{"formula": "W", "sg": "Im-3m", "experimental value": "volume 15.85 Å³/atom (298 K, diffraction)", "xc": "GGA-PBEsol", "cell volume per atom [Å^3/atom]": 15.7}